Computed values

Nb3AlC2 (space group P63/mmc)
functional: DFT-PBE
mass per unit volume: 6.757 g/cm³
average nearest-neighbor distance ⟨dNN⟩: 2.307 angstrom
cell parameter a: 3.122 angstrom
cell length c: 19.20 angstrom
first-shell ⟨d⟩ at the Nb site: 2.209 angstrom

AlGaIn2O6 (space group P-6m2), +3% (11-20) biaxial strain
functional: DFT-PBE
remark: doubtful
hole conductivity effective mass (directional harmonic mean): 2.034 m_e

MoW2NbSe8 (space group Pmm2)
functional: PBE+D3(BJ)
average volume per atom: 20.1 Å^3/atom

Na2TaBiO6 (space group P4/mmm), -1% uniaxial strain along [100]
functional: DFT-PBE
cell length c: 8.178 angstrom
mass per unit volume: 6.544 g/cm³
average nearest-neighbor distance ⟨dNN⟩: 2.161 angstrom
shortest Bi–neighbor distance in the first coordination shell: 2.020 angstrom
longest Bi–neighbour distance in the first coordination sphere: 2.130 angstrom
⟨ε⊥⟩: 0.082 %

K2TeBrF6 (space group Fm-3m), 3 GPa
functional: DFT-r2SCAN
calculated band gap: 0.00 eV

cubic antiperovskite SnCa3O
functional: MACE-MPA-0 (machine-learned potential)
bulk modulus B0: 61 GPa

FeW3 (space group R-3m)
functional: vdW-DF-C09
remark: doubtful: it includes the strain energy of another functional's geometry
formation enthalpy: 0.15 eV/atom

cesium thallium trichloride (CsTlCl3) (space group Fm-3m), -2% (001) biaxial strain
functional: DFT-PBEsol
hole conductivity effective mass (directional harmonic mean): 0.487 m_e
strain energy per atom: 5.222 meV/atom
average in-plane stress (tensile positive): -1.123 GPa

HfSiC2 (space group R3m)
functional: PET-MAD-S 1.6 (machine-learned potential)
remark: without LO-TO splitting
highest phonon wavenumber at q = 0 (without LO–TO splitting): 809 cm^-1

Cu3Co3Sb2 (space group P4mm), lattice parameters set to Co3Au3Sb2 values
functional: DFT-PBEsol
magnetic moment: 0.56 μB/atom

AlGa2P3 (space group I-4m2)
functional: GFN1-xTB (tight binding)
bulk modulus B0: 69 GPa

SnSSe, ultrathin sheet
functional: DFT-PBEsol
calculated band gap: 0.92 eV

CdCl2-type NiCl2 (space group R-3m)
functional: rVV10
calculated band gap: 1.06 eV
experiment: band gap 4.7 eV

InSc3Y3N7 (space group R3m), (0001) in-plane biaxial strain of +1.5%, no out-of-plane cell relaxation
functional: DFT-PBE
calculated band gap: 0.31 eV

SnTiBa2O6 (space group P4mm), -2% (001) biaxial strain
functional: DFT-PBE
average in-plane stress (tensile positive): -5.998 GPa

CoLiCs2F6 (space group P-3m1)
functional: PBE+U
average volume per atom: 17.9 Å^3/atom

high quartz (silica), +3% strain applied along the [1-100] axis
functional: PBE0@PBE
calculated minimum direct energy gap: 8.500 eV
experiment: unstrained SiO2 (P42/mnm): optical gap 8.75 eV (single crystal, 290 K, optical absorption threshold)

indium nitride (InN)
functional: DFT-PBE
bulk modulus B0: 124 GPa
experiment: bulk modulus 144 GPa (wurtzite, X-ray diffraction)

ordered Zr0.5Ti0.5Te2 (space group P-3m1)
functional: rev-vdW-DF2
density of electronic states g(E) within roughly 0.2 eV on either side of the Fermi level: 0.404 states/eV per atom

SrCrMnO4 (space group Pmmn)
functional: PBE+U
formation enthalpy: -2.52 eV/atom

sodium metathioborate (NaBS2) (space group P2_1/c)
functional: PBE+D3
calculated minimum direct energy gap: 2.052 eV

PdNi (space group R-3m), 3 GPa
functional: LDA (VWN)
calculated band gap: 0.00 eV

lead scandium antimonate (Pb2ScSbO6) (space group Amm2)
functional: LDA+U
conduction-band effective mass: 0.51 m_e

CdPbSSe (space group R3m)
functional: PET-OMat-S (machine-learned potential)
formation enthalpy: -0.47 eV/atom